Computed values

In2Os2O7 in Fd-3m; DFT-PBEsol (remark: doubtful); atomic volume 11.7 Å³/atom
MgZn3O4 in P3m1, +2.4% biaxial strain in the (0001) plane, other dimensions held; PET-OMAD-S+D3(BJ) (machine-learned potential); E_strain 12.95 meV/atom; mean in-plane stress (negative in compression) 7.116 GPa
LaScB2O6 in R-3, -0.75% uniaxial strain along [11-20]; DFT-r2SCAN (remark: doubtful); average electron effective mass 5.09 m_0
LaScO3 in P3m1, on the lattice of LaLuO3; HSEsol; theoretical bandgap 4.17 eV; vs experiment: unstrained LaScO3 (Pnma): band gap = 6.0 eV (onset of optical conductivity)
SrFe2Ge2O7 in Cmcm; PBE+U; magnetic moment per atom 0.00 Bohr magnetons per atom
In4AlGa3N7P in Pm, (001) biaxial strain, ε = +4.5%; DFT-PBE; lattice parameter a 8.497 Å; cell parameter along the b axis 3.611 Å; c 8.063 Å; D_calc 5.540 g cm⁻³; average nearest-neighbor distance 2.078 Å; minimum distance from P to its nearest neighbors 2.304 Å
iron platinum in Pm-3m, in the unit cell of FeCo; DFT (LDA); theoretical bandgap 0.00 eV; vs experiment: unstrained FePt (P4/mmm): band gap = 0 eV (metallic, no gap)
scandium indium gallium oxide (Sc2InGaO6) in R3, R3-ordered, unlike-pair fraction 100%; MACE-MPA-0 (machine-learned potential); energy per atom referenced to the R3-ordered phase with 54% unlike pairs 6.252 meV/atom
barium aluminum germanide (BaAlGe) in P-6m2, +2.25% (0001) biaxial strain, out-of-plane dimension fixed; DFT-PBEsol; density of states N(E) averaged over approximately E_F ± 0.2 eV 0.575 states/eV per atom; mean magnitude of the group velocity on the Fermi surface 4.637 10⁵ m/s; E_strain 11.16 meV/atom; mean in-plane stress (negative in compression) 2.636 GPa
La-Fe-Cu-Cd compound La2FeCu6Cd3 in P2/m; DFT-PBE; atomic volume 18.7 Å³/atom
magnesium copper oxide (MgCuO2) in P-6m2; MACE-MPA-0 (machine-learned potential); relative energy vs. the Pm polymorph -76.55 meV/atom
Co2NiCu2 in Immm; DFT-PBEsol; theoretical bandgap 0.00 eV